At the HISS level, Sr2Cu2ZnO2Se2 [I4/mmm, #139] shows a theoretical band gap of 2.51 eV. As measured, it has a band gap of 2.16 eV (powder, diffuse reflectance).
According to HISS, Pb6SSe5 [C2/m, #12] has a theoretical band gap of 0.90 eV.
According to rVV10, MgAt2 [P4_2/nmc, #137] has a theoretical band gap of 1.79 eV.
At the hybrid DFT (HSE06) level, Ba2SrMg [P4/mmm, #123] shows a theoretical band gap of 0.00 eV.
At the hybrid DFT (HSE06) level, Li2SrSiO4 [I-42m, #121] shows a theoretical band gap of 6.95 eV.
At the GW (G0W0 from r²SCAN) level, GeO2 [I-4] shows a theoretical band gap of 6.79 eV. In experiments on GeO2 (amorphous), the optical gap is 5.63 eV.
According to LDA (VWN), ordered In0.5Ga0.5Te [P3m1, #156] (remark: doubtful: the gap is so narrow that the bands may be crossed or inverted) has a theoretical band gap of 0.08 eV.
According to hybrid DFT (HSE06), ordered CuIn0.5Ga0.5SeS [Fmm2, #42] (-2.25% strain along [010], no Poisson relaxation) has a theoretical band gap of 1.20 eV. When CuIn0.5Ga0.5SeS (alloy, I-42d) is measured, the band gap is 1.56 eV (nanostructure, 295 K, optical absorption).
According to r²SCAN+rVV10, ordered ZnSn0.5Si0.5SbP [P1, #1] has a theoretical band gap of 0.87 eV.
At the hybrid DFT (HSE06) level, LiNbPtCd [F-43m, #216] (same cell size and shape as LiNbPtZn) shows a theoretical band gap of 1.20 eV.
According to HSEsol, GaSbS2 [P2/c, #13] has a theoretical band gap of 0.00 eV.
At the DFT (LDA) level, Zn2HgPI3 [Pm] shows a theoretical band gap of 1.36 eV.
According to AM05, BaPb3Ga4O10 [P1] has a theoretical band gap of 2.48 eV.
According to hybrid DFT (HSE06), BaCoSiO6 [P312, #149] (remark: not the ground state) has a theoretical band gap of 0.94 eV.
At the HSE06+D3 level, H3OI [R3m] (on the lattice of H3OBr) shows a theoretical band gap of 5.32 eV.
At the RS-DDH level, CaB2SiO6 [R-3, #148] ((11-20) in-plane biaxial strain of +2%) shows a theoretical band gap of 9.39 eV.
At the hybrid DFT (HSE06) level, BaSrBi2O2Se3 [Cm, #8] shows a theoretical band gap of 1.87 eV.
According to DD-r²SCANH, cubic SrF2 [Fm-3m] (started as Pnma) (remark: doubtful: a label or description may not fit the structure that was computed) has a theoretical band gap of 12.10 eV.
At the RS-DDH level, BaSr2Pb3S6 [C2/m, #12] shows a theoretical band gap of 2.61 eV.
At the HISS level, CaPdAl6 [P4/mmm] (-1.6% biaxial strain in the (001) plane) shows a theoretical band gap of 0.00 eV.
At the hybrid DFT (HSE06) level, Hf2VIrO8 [Cmm2, #35] shows a theoretical band gap of 1.07 eV.
At the DFT (PBEsol) level, Mo3Cu2Al [P4/mmm, #123] shows a theoretical band gap of 0.00 eV.
According to hybrid DFT (HSE06), GeS2 [Pnnm, #58] has a theoretical band gap of 0.67 eV. As measured, GeS2 (phase not stated) has a band gap of 3.4 eV.
At the revM06 level, Ag2GeSeTe [P21/m] shows a theoretical band gap of 1.67 eV.
At the DFT (r2SCAN) level, NaCl-type CaTe ((110) in-plane biaxial strain of +4.5%) shows a theoretical band gap of 1.85 eV. In experiments on unstrained CaTe (Fm-3m), the optical gap is 4.1 eV.
At the HSEsol level, 2H-TaS2 [P6_3/mmc, #194] (biaxially strained by +3% in the (0001) plane, cell otherwise fixed) shows a theoretical band gap of 0.00 eV.
At the PBE0-1/3 level, Ag2ZnPbS4 [I-4] shows a theoretical band gap of 2.13 eV.
According to DSH, ZrSnO4 [I41/a] has a theoretical band gap of 5.94 eV.
According to hybrid DFT (HSE06), NaS [R3m, #160] has a theoretical band gap of 2.26 eV.
According to WC, NbRuMo2 [Imm2, #44] has a theoretical band gap of 0.00 eV.
At the hybrid DFT (HSE06) level, Li2AgAsS4 [I-42m, #121] ((100) in-plane biaxial strain of +1.5%) shows a theoretical band gap of 2.56 eV.
According to HSE06+D3(BJ), SnTeSe4 [C2/m, #12] has a theoretical band gap of 0.50 eV.